compound  space group  system  theory  theoretical smallest direct gap [eV]  measured
ZnMgSSe  P3m1, no. 156  -  PBE  1.583  -
Al3Sc5N8  R-3m, no. 166  [1-100] axis strained by -4.5%, remaining dimensions unchanged  PBEsol  1.163  -
ZnCd3Te4  Cm, no. 8  -1.5% isotropic strain within the (001) plane  PW91  0.680  -
Al5AgSe8  F-43m, no. 216  -4.5% isotropic strain within the (001) plane  HSE06@PBE  1.964  -
TiHgCO  P3m1, no. 156  lattice fixed to that of HgZrCO  optB88-vdW  1.889  -
perovskite CaCsF3  -  -  PBE+U  6.945  -
Mo4SSe7  Pm, no. 6  [100] axis strained by +2%, remaining dimensions unchanged  PBE0@PBE  2.374  -
InS  P63/mmc, no. 194  -  GW (G₀W₀@PBE)  1.479  InS (β, orthorhombic): smallest direct gap 2.58 eV
Ge  -  -  r2SCAN+D3(BJ)  0.483  -
ZnGeTi2O6  R3, no. 146  -1% isotropic strain within the (0001) plane  PBEsol  1.671  -
MoSeTe  P-6m2, no. 187  -  PBEsol  0.512  -
ZrCaO3  P3m1, no. 156  -2% isotropic strain within the (0001) plane  LDA  3.523  -
ringwoodite (Mg2SiO4)  -  -2.4% [110] uniaxial strain  mBJ  7.079  unstrained Mg2SiO4 (forsterite, olivine, Pnma): band gap 8.8 eV (approximate)
GaBiSe2Te  -  2D form, lattice fixed to that of BiSbSe2Te  HSE06@PBE  0.841  -
SnC  P63mc  +1% biaxial strain in the (0001) plane  PBEsol  0.808  -
CaSO4  F-43m  -2% uniaxial strain along [111]  PBE  4.958  -
MgZn4Te5  R3m  -  PBE+D3  1.283  -
WMo3S8  Cm  +1% uniaxial strain along [001]  vdW-DF-C09  1.398  -
Zn3MgO4  Amm2, no. 38  +2.25% [001] uniaxial strain  r2SCAN+D4  1.646  Mg0.25Zn0.75O (alloy, wurtzite, P63mc): band gap 3.8 eV (film, 300 K, optical absorption)
Ga2InAlO6  R3, no. 146  -  r2SCAN  3.549  -
Zn2CaP2  P-3m1, no. 164  -1% [0001] uniaxial strain  r2SCAN  1.421  -
Li2BiAsSnS6  P3, no. 143  -  PBE0@PBE  2.659  -
La2Mn2O3Se2  I4/mmm  -2% uniaxial strain along [100]  r2SCAN  1.525  -
CdKCl3  Pm-3m, no. 221  -  r2SCAN0  5.077  -
GaInAl2O6  P-6m2, no. 187  at 6 GPa  PBEsol  2.256  -
NbTaO5  Pm, no. 6  +2% [001] uniaxial strain  GW (G₀W₀@PBE)  4.234  -
2H-SiC  -  +1.2% isotropic strain within the (10-10) plane  PBE0@PBE  5.679  unstrained SiC (cubic, F-43m): smallest direct gap 6.0 eV (300 K)
ZnO  -  -  PBE0@PBE  3.310  band gap 3.4 eV (wurtzite, 300 K)
AlIn2P3  Imm2, no. 44  -  HSE06@PBE  2.127  -
Mo4S7Se  P3m1, no. 156  (0001) in-plane biaxial strain of -1.5%, no out-of-plane cell relaxation  optB88-vdW  1.454  -
cubic CdS  F-43m, no. 216  -0.75% [111] uniaxial strain  revPBE+D3  1.422  unstrained CdS (sphalerite, F-43m): band gap 2.4 eV
SiGe5N8  Pm  +1.5% uniaxial strain along [001], other dimensions held  PBE+D2  2.390  -